| Formula | Space group | experimental value | Method | Mean atomic volume [Å³ per atom] |
|---|---|---|---|---|
| SrCaP2 | P-62m | - | r2SCAN+rVV10 | 26 |
| TaW | Fd-3m | - | DFT-r2SCAN | 17 |
| MnSnF4 | P-1 | - | r2SCAN+U | 15 |
| CeCuS2 | P21/c | volume = 20.40 Å³/atom (diffraction) | DFT-r2SCAN | 20 |
| CsAgNpS3 | Cmcm | volume = 26.86 Å³/atom (100 K, diffraction) | r2SCAN+rVV10 | 27 |
| GdZrF7 | P21 | - | DFT-r2SCAN | 16 |
| SnTeSe4 | C2/m | - | r2SCAN+rVV10 | 27 |
| Na3MoO3F3 | R3 | volume = 13.31 Å³/atom (diffraction) | DFT-r2SCAN | 13 |
| CuAl2Si2O7F2 | Pnma | - | DFT-r2SCAN | 11 |
| HgZn2S3 | Fdd2 | - | DFT-r2SCAN | 21 |
| Ba3FeN3 | P63/m | - | DFT-r2SCAN | 23 |
| Pt2Se3 | R-3m | - | r2SCAN+rVV10 | 20 |
| kuksite (Pb3Zn3(TeO6)(PO4)2) | - | volume = 13.74 Å³/atom (293 K, diffraction) | DFT-r2SCAN | 14 |
| silver selenide | Pnma | Ag2Se (P212121): volume = 19.80 Å³/atom (diffraction) | DFT-r2SCAN | 20 |
| YbPb | P4/mmm | volume = 28.72 Å³/atom (diffraction) | DFT-r2SCAN | 28 |
| Cu2ZnGeTe3S | Cm | - | r2SCAN+rVV10 | 24 |
| La2ScTiO6 | P21/c | - | r2SCAN+U | 13 |
| Y3BiO6 | R-3 | - | DFT-r2SCAN | 16 |
| Ag2CdSiTeS3 | Cm | - | DFT-r2SCAN | 24 |
| Aurivillius-phase Bi2W2O9 | Pbcn | volume = 13.41 Å³/atom (298 K, diffraction) | DFT-r2SCAN | 14 |
| TlBS3 | P21/c | volume = 21.44 Å³/atom (diffraction) | DFT-r2SCAN | 22 |
| Cs2Li2SiO4 | P-1 | - | DFT-r2SCAN | 16 |
| Fe(H2PO4)2·2H2O | P21/c | - | r2SCAN+U+rVV10 | 9 |
| cubic cesium sodium iron chloride | - | volume = 27.64 Å³/atom (300 K, diffraction) | r2SCAN+U+rVV10 | 27 |